Simulation summary

Crystal	Space group	Case	measured	Functional	Remark	Result
Cs2NaInBr6	Fm-3m, #225	-	-	r2SCAN meta-GGA	-	mean high-frequency relative permittivity 3.100; static refractive index n(0) averaged over directions 1.761; optical birefringence (extraordinary minus ordinary) 0.000
Gd3GaC	Pm-3m, #221	-	-	DFT (PBEsol)	-	V/N 22.7 Å^3/atom
ZrHfN2	R-3m, #166	-	-	DFT-LDA	-	V/N 11.4 Å^3/atom
chalcostibite copper antimony disulphide	-	uniaxial ε_[100] = +3.6%, ε⊥ = 0	CuSbS2 (Pnma): optical gap = 1.5 eV (surface oxidised to antimony oxide, optical measurements)	TPSSh	-	calculated bandgap energy 1.43 eV
Ba2OPo	P4/nmm, #129	-	-	r2SCAN meta-GGA	-	hole conductivity effective mass (directional harmonic mean) 0.637 m_0
LaCuTe	P-6m2, #187	at the lattice parameters of LaPdTe	-	r2SCAN meta-GGA	without LO-TO splitting	ω_max(Γ) 156 1/cm
SrMgAg2In2	P-3m1, #164	sheared by +3% between the [1-100] and [0001] axes	-	DFT (PBEsol)	-	N(E) within ~0.2 eV of EF 0.428 states/eV per atom; strain energy per atom 1.150 meV per atom; shearing stress (τ) 0.526 GPa
CuHg2AlSeS3	Cm, #8	-	-	r2SCAN meta-GGA	doubtful	hole conductivity effective mass (directional harmonic mean) 0.327 m_0
CuBS2	I-42d, #122	+3% [001] uniaxial strain	unstrained CuBS2 (I-42d): a = 5.044, c = 8.947 Å (powder X-ray diffraction)	DFT (PBEsol)	-	unit-cell edge length a 4.899 Å; cell parameter along the c axis 9.282 Å; ρ 4.130 g cm⁻³; average distance from each atom to its closest neighbor 2.022 Å; shortest B–X distance (X in the first shell) 1.949 Å; longest B–neighbour distance in the first coordination sphere 1.949 Å
Cs2TiI2Br4	I4/mmm, #139	-	-	PET-OMAD-S+D3(BJ) (machine-learned potential)	-	formation energy -1.70 eV atom⁻¹
RhNiP	F-43m	-	-	WC	-	V/N 12.9 Å^3/atom
D022 MoNi3	I4/mmm, #139	-	-	EAM (force field)	without LO-TO splitting	ω_max(Γ) 292 1/cm
MgZn4STe4	I-4, #82	-	-	HSE06 hybrid DFT	-	formation energy -0.74 eV atom⁻¹
Na2PdF6	P-3m1, #164	-	-	DD-r²SCANH	-	calculated bandgap energy 6.93 eV
AlIn3Si2S2	C2, #5	-	-	DFT (PBEsol)	-	electron effective mass m* 0.09 m_0
Hg3Be5S5Se3	P3m1, #156	-	-	DFT (PBEsol)	-	V/N 18.9 Å^3/atom
HfSi2GeO8	Immm	-	-	HSE06+BSE	-	index of refraction n at a wavelength of 589 nm accounting for electron-hole attraction 1.965
Fe2Co3	I4/mmm, #139	-	-	DFT-LDA	-	V/N 10.5 Å^3/atom
Ti6PdSb2	P-62m, #189	-	-	r2SCAN meta-GGA	-	N(E) within ~0.2 eV of EF 0.763 states/eV per atom
Ca2PdNiZn	Imm2	+1.5% biaxial strain in the (001) plane	-	HSE06 hybrid DFT	-	V/N 21.0 Å^3/atom
Sc2ZrS4	Cmmm, #65	-	-	MACE-MPA-0 (machine-learned potential)	-	lowest optical-branch frequency at the BZ center (negative for an imaginary mode) 93.79 1/cm
Cd4HgZnS6	P3m1	on the lattice of Cd4HgZnSe6	-	DFT (PBEsol)	-	calculated bandgap energy 0.40 eV
LiYAuIn	F-43m, #216	-	-	TASK	-	calculated direct band gap 1.359 eV
PdAuCu	I4mm	-	-	SevenNet-l3i5 (machine-learned potential)	-	formation energy -0.11 eV atom⁻¹